Simulation summary

rVV10 run on CH6BF4N3 in R3m, #160, at 4 GPa finished: me* = 2.17 m_e
r²SCAN+SOC run on Nb2CrRh in P4/mmm finished: calculated band-gap energy = 0.00 eV
CHGNet 0.3.0+D3(BJ) (machine-learned potential) run on urea (CH4N2O) in P-421m, at 6 GPa (remark: without LO-TO splitting) finished: ω_max(Γ) = 3443 cm-1 [measured: CH4N2O (P-421m): highest zone-centre phonon 3453 cm⁻¹ (film, FTIR transmission)]
DFT-r2SCAN run on MnFeCo20Ni2 in Amm2, #38 finished: calculated band-gap energy = 0.00 eV